Computed values

GeSe2 (germanium(IV) selenide) in P-3m1, 2D sheet, thickness of 2 layers / LDA (VWN) / DOS near EF (about ±0.2 eV): 0.294 states/eV per atom
M-yttrium orthotantalate / DFT-LDA / theoretical maximum gap around the Fermi energy: 3.991 eV / theoretical electronic gap between occupied and empty levels: 3.991 eV; vs observed: band gap = 5.0 eV (transmittance)